Calculated properties

crystal	space group	functional	remark	incompressibility [GPa]	expt.
hexagonal PrZnGa	P63/mmc, no. 194	DFT-r2SCAN	-	69	-
cubic MoP2O7	Pa-3, no. 205	r²SCAN+U	-	119	-
triclinic Y5V2O12	P-1, no. 2	r²SCAN+U	-	157	-
Rb2NaNiF6	I4/mmm	r²SCAN+U	-	49	-
InTe2	C2/m	r²SCAN+rVV10	-	25	-
tetragonal BaYFe2O5	P4/mmm, no. 123	r²SCAN+U	-	142	-
orthorhombic La4NiO8	Cmmm, no. 65	r²SCAN+U	-	136	-
orthorhombic Ni2Pd	Immm, no. 71	DFT-r2SCAN	In frozen waves, with the same functional and other k-points, the mode nearest to the one at 249i cm⁻¹ lies at 106, so that frequency is doubtful	199	-
orthorhombic Ba2Ti5O9	Pmm2, no. 25	r²SCAN+U	-	165	-
tetragonal Ba7SrTi8O24	I4mm, no. 107	DFT-r2SCAN	-	117	-
hexagonal La5Sn3C	P63/mcm, no. 193	DFT-r2SCAN	In frozen waves, with the same functional and other k-points, the mode nearest to the one at 22 cm⁻¹ lies at 34, so that frequency is doubtful	56	-
orthorhombic vanadium dioxide	Imm2, no. 44	r²SCAN+U	-	183	VO2 (monoclinic M1, P21/c): bulk modulus = 194 GPa (single crystal, 300 K, single-crystal XRD equation of state)
2H-barium cobaltite	P63/mmc, no. 194	r²SCAN+U	In frozen waves, with the same functional and other k-points, the mode nearest to the one at 206 cm⁻¹ lies at 169, so that frequency is doubtful; In frozen waves, with the same functional and other k-points, the mode nearest to the one at 292 cm⁻¹ lies at 310, so that frequency is doubtful	95	-
Y4C5	Pbam	DFT-r2SCAN	In frozen waves, with the same functional and other k-points, the mode nearest to the one at 155i cm⁻¹ lies at 142i, so that frequency is doubtful; In frozen waves, with the same functional and other k-points, the mode nearest to the one at 125i cm⁻¹ lies at 142i, so that frequency is doubtful	104	-
orthorhombic Sr3CaCu4O8	Pmmm, no. 47	DFT-r2SCAN	In frozen waves, with the same functional and other k-points, the mode nearest to the one at 484 cm⁻¹ lies at 505, so that frequency is doubtful	120	-
orthorhombic NbMoO4	Cmmm, no. 65	r²SCAN+U	-	218	-